Calculated properties

Hg₃SSe₂ (P3m1, no. 156), -2% [0001] uniaxial strain | r2SCAN | volume per atom 28.3 Å3/atom
PbO2 (I41/amd) | r2SCAN | volume per atom 16.1 Å3/atom [lab value: PbO2 (P42/mnm): volume = 13.87 Å³/atom (diffraction)]